First-principles data

| compound | symmetry | case | method | remark | result | experiment |
|---|---|---|---|---|---|---|
| WMo$_{2}$Ta | P4/mmm, tetragonal | - | LDA | - | average volume per atom 15.6 A^3/atom | - |
| RbLi2H3 | No. 71 | - | PBEsol | without LO-TO splitting | highest-frequency Γ mode without LO–TO splitting 976 cm-1 | - |
| MoVTe$_{4}$ | P$\bar{6}$m2, hexagonal | -3% uniaxial strain along [1-100] | rVV10 | - | total magnetic moment per atom 0.16 μB per atom | - |
| Fr3CsAt4 | Im-3m | - | SCAN+rVV10 | - | average electron effective mass 0.21 m₀ | - |
| In2Ga3P2As3 | Imm2 | - | optPBE-vdW | - | E$_{f}$ -0.29 eV/atom | - |
| Nb2HfC3 | Immm | - | PET-MAD-S 1.6 (machine-learned potential) | - | lowest Γ-point phonon frequency excluding acoustic modes (imaginary reported as negative) 142.7 cm-1 | - |
| iron orthoniobate | F222, orthorhombic | - | r2SCAN | - | average volume per atom 12.3 A^3/atom | FeNbO4 (P2/c): volume 10.82 Å³/atom (diffraction) |
| ordered ZnS$_{0.8}$Se$_{0.2}$ | Imm2, orthorhombic | - | PBEsol | - | lowest Γ-point phonon frequency excluding acoustic modes (imaginary reported as negative) 60.33 cm-1; relative permittivity ε$_{r}$ (electronic contribution, averaged over directions) 6.351; Tr(κ$_{L}$)/3 at 300 K 19.64 W/(m K); isotopically pure lattice thermal conductivity κ$_{pure}$ at 300 K, averaged over x, y and z 20.76 W/(m K); n$_{∞}$ (orientational average) 2.520 | - |
| PbSn4S5 | R-3m | - | HSE06 | - | average volume per atom 24.9 A^3/atom | - |
| zircon-type yttrium vanadate | - | - | WC | - | calculated E$_{gap}$ 2.87 eV | optical gap 3.78 eV (at an unstated temperature, by optical absorption, on a single crystal) |
| Mg$_{2}$SnPbS$_{2}$Se$_{2}$ | Cm, monoclinic | +2% uniaxial strain along [001], other dimensions held | r2SCAN | - | avg. NN distance r$_{NN}$ 2.698 Å; shortest Pb–neighbor distance in the first coordination shell 2.937 Å; d$_{max}$ from Pb to its first coordination shell 3.312 Å | - |
| ordered Cd$_{0.4}$Mg$_{0.6}$S$_{0.4}$Te$_{0.6}$ | R3m, rhombohedral | +1% biaxial strain in the (0001) plane | r2SCAN | - | E$_{strained}$ − E$_{unstrained}$ 1.449 meV/atom; mean in-plane stress (negative in compression) 0.765 GPa | - |
| Al$_{3}$P$_{2}$Sb | I$\bar{4}$m2, tetragonal | +2% uniaxial strain along [001], other dimensions held | HSE06 | - | calculated min. direct gap 1.874 eV | - |
| Ba$_{2}$SrSnO | P4/mmm, tetragonal | - | SevenNet-0 (machine-learned potential) | - | Θ$_{D}$ (elastic) 196.8 K | - |
| CsKPdO$_{2}$ | C2/m, monoclinic | on the lattice of KRbPdO2 | r2SCAN | without LO-TO splitting | highest-frequency Γ mode without LO–TO splitting 536 cm-1 | - |
| Ti$_{2}$Nb$_{2}$Ru | I4/mmm, tetragonal | - | r2SCAN | - | lowest Γ-point phonon frequency excluding acoustic modes (imaginary reported as negative) 92.97 cm-1 | - |
| BaGeF4 | Amm2 | - | SG4 | without LO-TO splitting | highest-frequency Γ mode without LO–TO splitting 385 cm-1 | - |
| InTa$_{3}$B$_{8}$ | P6/mmm, hexagonal | - | r²SCAN+SOC | - | E$_{f}$ -0.43 eV/atom | - |
| TiPtCu2 | Cmcm | - | SOGGA11 | - | near-Fermi-level density of states (DOS, window half-width ≈ 0.2 eV) 1.024 states/eV per atom | - |
| BaGd2O3 | C2/m | - | r2SCAN | - | average volume per atom 16.4 A^3/atom | - |
| Cu$_{6}$In$_{2}$N | Fm$\bar{3}$m, cubic | - | SOGGA | doubtful | near-Fermi-level density of states (DOS, window half-width ≈ 0.2 eV) 0.484 states/eV per atom | - |
| Cu$_{4}$Sn | I4/m, tetragonal | +1.6% biaxial strain in the (001) plane | PET-MAD-S 1.6 (machine-learned potential) | - | E$_{strained}$ − E$_{unstrained}$ 0.766 meV/atom; mean in-plane stress (negative in compression) 0.374 GPa | - |
| Ta2W2Ag | I4/mmm | - | HSE06 | - | lowest Γ-point phonon frequency excluding acoustic modes (imaginary reported as negative) 99.14 cm-1 | - |
| half-Heusler MgCuSb | F-43m | on the lattice of MgRhSb | HSE06 | without LO-TO splitting | highest-frequency Γ mode without LO–TO splitting 211 cm-1 | - |